(11-20)-oriented BaRh2Zn surface (R3m, No. 160), 10.9 Å thick layer | HSE06 hybrid DFT (remark: doubtful: it includes the strain energy of another functional's geometry) | surface energy σ: 1.1 J/m2
Bi2Se3O10 (C2/c, No. 15), arsenic incorporated on the oxygen sublattice (site 4 of 5), substituted fraction x = 1/20 | DFT (PBEsol) (remark: doubtful: the result may have an error that comes from the set-up or the analysis) | highest spin magnetic moment among all atomic sites: 0.183 μ_B
(0 1 0)-oriented Sr3InAlSi2 surface (Imm2, No. 44), 7.2 Å thick layer | HSE06 hybrid DFT (remark: doubtful: it includes the strain energy of another functional's geometry) | surface energy σ: 0.8 J/m2
ordered In0.4Ga0.6P0.8As0.2 (Cm, No. 8), neutral antisite indium on the gallium sublattice (site 1 of 3), 30-atom simulation cell, with respect to the elemental phases | vdW-DF3-opt1 (remark: doubtful: it includes the strain energy of another functional's geometry) | E_f: 0.3 eV
Ni5GaSe8 (I-4m2), neutral Ni interstitial, 28-atom cell | HSE03 | density of states within about 0.4 eV of the Fermi energy: 0.521 states/eV per atom
HfZrCSb (P-3m1, No. 164), neutral carbon self-interstitial, supercell of 32 atoms | SG4 | density of states within about 0.4 eV of the Fermi energy: 0.439 states/eV per atom
ErPt (Pnma) | DFT (PBEsol) | density of states within about 0.2 eV of the Fermi energy: 3.572 states/eV per atom | spin polarization P close to the Fermi level: -88.31 % | highest spin magnetic moment among all atomic sites: 2.592 μ_B [measured: ordered moment 8.1 μB (polycrystal, for Er, 4.2 K, neutron diffraction)]
GdFeSi (P4/nmm, No. 129) | r2SCAN meta-GGA | density of states within about 0.4 eV of the Fermi energy: 0.734 states/eV per atom | spin polarization P close to the Fermi level: 0.63 % | highest spin magnetic moment among all atomic sites: 7.277 μ_B
Ca4Ag2Ga (R-3m, No. 166) | optPBE-vdW | density of states within about 0.2 eV of the Fermi energy: 0.588 states/eV per atom
Nb2C (P-3m1), Y substituting for Nb, 1 in 18 | r2SCAN meta-GGA | substitutional energy: 1.6 eV
TaMo6 (R-3, No. 148) | optB88-vdW | density of states within about 0.4 eV of the Fermi energy: 0.572 states/eV per atom
ordered Hg0.6Zn0.4Te (R3m, No. 160) | r²SCAN+D4 | atomic volume: 32 Å^3/atom